{"formula": "ordered Cs0.25Rb0.25Li0.5I", "sg": "Imm2", "xc": "MACE-MPA-0 (machine-learned potential)", "mean atomic volume [Å3/atom]": 42.9}
{"formula": "MgLi2H4", "sg": "I4/mmm", "xc": "SCAN0", "mean atomic volume [Å3/atom]": 10.1}
{"formula": "Pt4Fe", "sg": "I4/m", "xc": "hybrid DFT (HSE06)", "mean atomic volume [Å3/atom]": 14.9}
{"formula": "ZrHf2GeO8", "sg": "I-4", "xc": "r2SCAN+D3(BJ)", "mean atomic volume [Å3/atom]": 10.8}
{"formula": "In3GaP3As", "sg": "Amm2", "xc": "optB86b-vdW", "mean atomic volume [Å3/atom]": 25.2}
{"formula": "Zn2CaSi2", "sg": "I4/mmm", "xc": "DFT (r2SCAN)", "mean atomic volume [Å3/atom]": 17.9}
{"formula": "Al5In2As4P3", "sg": "R3m", "xc": "DFT (LDA)", "mean atomic volume [Å3/atom]": 22.7}
{"formula": "AuCd2GaTe4", "sg": "I-42m", "xc": "SevenNet-0 (machine-learned potential)", "mean atomic volume [Å3/atom]": 33.8}
{"formula": "Ir5Cr", "sg": "P-62m", "xc": "TM", "mean atomic volume [Å3/atom]": 13.6}
{"formula": "Ti8Fe2ZnCd", "sg": "I4/mmm", "xc": "AM05", "mean atomic volume [Å3/atom]": 15.2}
{"formula": "AuCuY2", "sg": "Fm-3m", "xc": "DFT-PBEsol", "mean atomic volume [Å3/atom]": 21.3}
{"formula": "Mg3CaP2N6", "sg": "P1", "xc": "DFT (r2SCAN)", "mean atomic volume [Å3/atom]": 11.5}
{"formula": "B2 IrY", "xc": "WC", "mean atomic volume [Å3/atom]": 19.5, "expt.": "volume 19.65 Å³/atom (diffraction)"}
{"formula": "Zr3GeO8", "sg": "I-42m", "xc": "hybrid DFT (HSE06)", "mean atomic volume [Å3/atom]": 10.9, "expt.": "volume 10.91 Å³/atom (diffraction)"}
{"formula": "GeTiO3", "sg": "R-3", "xc": "PET-MAD-S 1.6 (machine-learned potential)", "mean atomic volume [Å3/atom]": 14.0}
{"formula": "CuPtMo2", "sg": "Pmm2", "xc": "BEEF-vdW", "mean atomic volume [Å3/atom]": 14.9}